TiTaNb6 [Amm2] was studied in r2SCAN meta-GGA, where its V/N equals 17.9 Å3/atom.

NbV3C2P2 [P3m1] was studied in r2SCAN meta-GGA, where its V/N equals 11.7 Å3/atom.

Within r2SCAN meta-GGA, Ca2Co12As7 [P-6] is found to have a V/N of 13.3 Å3/atom.

Within r²SCAN+rVV10, KNa3Tl2I6 [C2/m] is found to have a V/N of 37.4 Å3/atom.

Within r2SCAN meta-GGA, NdErO2(CN2) [P3m1] is found to have a V/N of 14.6 Å3/atom.

CsCoInF6 [Imma] was studied in r²SCAN+U, where its V/N equals 17.4 Å3/atom.

LiTlSr2Br6 [R3] was studied in r²SCAN+rVV10, where its V/N equals 34.1 Å3/atom.

Within r²SCAN+rVV10, niobium oxide trichloride [P-421m] is found to have a V/N of 22.8 Å3/atom. Experiment gives it a volume of 23.43 Å³/atom (diffraction).

La6Co3Zn [P21/m] was studied in r2SCAN meta-GGA, where its V/N equals 27.9 Å3/atom.

Within r2SCAN meta-GGA, MnZnSb [P21/m] is found to have a V/N of 18.9 Å3/atom.

Within r²SCAN+rVV10, K2NaYI6 [R3] is found to have a V/N of 42.1 Å3/atom.

CrSAt [Pmmn] was studied in r²SCAN+rVV10, where its V/N equals 26.7 Å3/atom.

BaAuAl3 [I4mm] was studied in r2SCAN meta-GGA, where its V/N equals 23.0 Å3/atom.

K2TaTe3O12 [R-3m] was studied in r2SCAN meta-GGA, where its V/N equals 15.2 Å3/atom.

Sc2TiP3 [C2/m] was studied in r2SCAN meta-GGA, where its V/N equals 17.5 Å3/atom.

Within r2SCAN meta-GGA, La5CdSi2 [I4/mcm] is found to have a V/N of 30.5 Å3/atom.

La2Rh5C3 [P4/mbm] was studied in r2SCAN meta-GGA, where its V/N equals 15.9 Å3/atom.

SrPd3Ge2 [Imma] was studied in r2SCAN meta-GGA, where its V/N equals 18.7 Å3/atom.

Y2ScAl2 [Immm] was studied in r2SCAN meta-GGA, where its V/N equals 25.3 Å3/atom.

BaPd2SnP [P4/nmm] was studied in r2SCAN meta-GGA, where its V/N equals 21.5 Å3/atom.

CsLiHfSe3 [Cmcm] was studied in r²SCAN+rVV10, where its V/N equals 26.6 Å3/atom.

Within r²SCAN+rVV10, CsNaIn2I8 [P-3] is found to have a V/N of 43.5 Å3/atom.

BaPd2Al2 [I4/mmm] was studied in r2SCAN meta-GGA, where its V/N equals 21.9 Å3/atom.

Within r2SCAN meta-GGA, RuIr8 [I4/mmm] is found to have a V/N of 14.1 Å3/atom.